First-principles data

C<sub>7</sub>H<sub>10</sub>NO<sub>5</sub>P [P-1, #2] (at 2 GPa) was studied in r2SCAN+D3(BJ) (remark: doubtful: two programs disagree under rVV10), where its b lattice parameter equals 9.306 Å. Experiment gives C7H10NO5P (P-1) a = 4.876, b = 9.46, c = 10.08 Å (single crystal, 100 K, single-crystal X-ray diffraction, on the paper's own axes).
Within WC, TaTiMoPd [P4mm, #99] is found to have a DOS within ~0.2 eV of E<sub>F</sub> of 0.795 states/eV per atom and an avg. Fermi velocity v<sub>F</sub> of 3.442 10⁵ m/s.